Calculated properties

## In2GaAlSb4 in Pm, ε_biax = +1.6% in the (100) plane
PET-OMAD-S (machine-learned potential) results
cell volume per atom: 32 A^3/atom

## AlSn in P3m1
LDA results
cell volume per atom: 21 A^3/atom

## ScGaAl2S6 in R3
MACE-MPA-0 (machine-learned potential) results
compression modulus: 91 GPa

## InSbNi2O6 in R3
PBEsol results
lowest zone-center optical phonon frequency (negative if imaginary): 147.0 cm-1

## high quartz (silicon(IV) oxide)
PBE+D3(BJ) results
electron band mass: 0.53 m₀
experiment: SiO2 (amorphous): electron mass = 0.5 m_e (film, tunnelling effective mass, thermally grown thin oxide, Fowler-Nordheim tunnelling)

## LaIrSi3 in I4mm, ε_biax = -2.25% in the (110) plane
PBEsol results
cell volume per atom: 17 A^3/atom
experiment: unstrained LaIrSi3 (I4mm): volume = 18.04 Å³/atom (diffraction)

## NbWS2Se2 in P-6m2, -1.5% uniaxial strain parallel to [0001]
PBE+D3(BJ) results
cell volume per atom: 19 A^3/atom

## TiVO4 in Pnc2
r2SCAN results
remark: doubtful: it includes the strain energy of another functional's geometry
ΔEf: -3.0 eV per atom

## MgZn4O5 in P3m1, ε_biax = -0.5% in the (0001) plane
rigid-ion Morse (force field) results
cell volume per atom: 12 A^3/atom

## PbCoOSe in Cmcm
PBEsol results
net magnetic moment μ: 0.7 Bohr magnetons per atom

## Nb3Mo3C4 in P4mm, ε_biax = -0.8% in the (001) plane
PBEsol results
cell volume per atom: 12 A^3/atom

## Cu2InAlO4 in C2/m, ε_biax = +0.5% in the (010) plane
PBEsol results
lattice parameter a: 11.57 Å
b: 3.040 Å
lattice constant c: 5.452 Å
crystal density: 5.822 g/cm^3
avg. NN distance rNN: 1.894 Å
smallest first-neighbour distance of oxygen: 1.845 Å

## sodium metabismuthate (NaBiO3) in R3c, lattice parameters set to NaNbO3 values
MACE-MPA-0 (machine-learned potential) results
compression modulus: 150 GPa

## Hf3ZrO8 in I-42m
PBE results
cell volume per atom: 11 A^3/atom

## zirconium(IV) oxide (ZrO2) in P42/nmc
vdW-DF-cx results
cell volume per atom: 11 A^3/atom
experiment: volume = 11.13 Å³/atom (diffraction)

## YNiBi in F-43m, on the lattice of YPtBi
PET-OMat-S (machine-learned potential) results
compression modulus: 44 GPa

## PbZrO3 in P4mm
LDA results
remark: doubtful: it includes the strain energy of another functional's geometry
energy per atom referenced to the Pm-3m structure: -25.71 meV per atom

## Ba2TiZrO6 in P4/mmm
r²SCAN+rVV10 results
electron band mass: 0.67 m₀

## Mn2ZrTiO6 in R3
PBEsol results
maximum spin magnetic moment on a single atom: 4.243 Bohr magnetons

## YSc2GaN4 in Cm, at 12 GPa
PET-OMat-S+D3(BJ) (machine-learned potential) results
cell volume per atom: 11 A^3/atom

## CdPTe3 in C2/m
PBE+D3(BJ) results
lattice parameter a: 6.987 Å
b: 12.10 Å
lattice constant c: 7.431 Å
crystal density: 5.837 g/cm^3
avg. NN distance rNN: 2.529 Å
∠(a, c) of the conventional cell: 107.6 deg

## CoNiSi2 in P4/mmm, ε_biax = -2.4% in the (100) plane
PBEsol results
lattice constant c: 5.411 Å
crystal density: 6.815 g/cm^3
avg. NN distance rNN: 2.392 Å
smallest first-neighbour distance of cobalt: 2.385 Å
maximum distance from Co to its first-shell neighbors: 2.385 Å
out-of-plane strain normal to (100): 4.295 %

## WHf5Cr2N8 in Cm
PBEsol results
remark: not the ground state
ΔEf: -1.1 eV per atom

## 2H-gallium monosulfide, ε_biax = +1.6% in the (0001) plane
PET-OMat-S+D3(BJ) (machine-learned potential) results
total energy per atom referenced to zero strain: 4.793 meV per atom
average in-plane stress (σxx + σyy)/2 (tensile > 0): 2.155 GPa

## Zn2SSe in P3m1
PET-OMat-S (machine-learned potential) results
cell volume per atom: 22 A^3/atom

## Al2AsP in P-4m2, -1.5% uniaxial strain parallel to [110]
r2SCAN results
cell volume per atom: 22 A^3/atom

## In3GaSe3S in P3m1, ε_biax = -2.4% in the (0001) plane
PET-OMat-S+D3(BJ) (machine-learned potential) results
cell volume per atom: 26 A^3/atom

## SnSi5Ge6 in C2
GFN1-xTB (tight binding) results
hole effective mass (harmonic mean over directions): 0.176 m₀
VRH shear modulus G: 36.04 GPa
VRH-averaged elastic modulus E: 93.31 GPa
Voigt-Reuss-Hill Poisson ratio ν_VRH: 0.294
Vickers hardness HV from an empirical formula: 5.442 GPa

## hexagonal close-packed palladium
PBE results
cell volume per atom: 15 A^3/atom
experiment: Pd (Fm-3m): volume = 14.75 Å³/atom (diffraction)

## Ga3Al2InSb6 in Cm, uniaxial ε_[100] = +1.6%, ε⊥ = 0
PBEsol results
density of electronic states g(E) within roughly 0.4 eV on either side of the Fermi level: 0.408 states/eV per atom

## 2H-SiC in P63mc, -1.5% uniaxial strain along [11-20], other dimensions held
EDIP (force field) results
lowest zone-center optical phonon frequency (negative if imaginary): 307.9 cm-1

## Cd10SSe8Te in Cm
MS2 results
remark: doubtful: it includes the strain energy of another functional's geometry
ΔEf: -0.6 eV per atom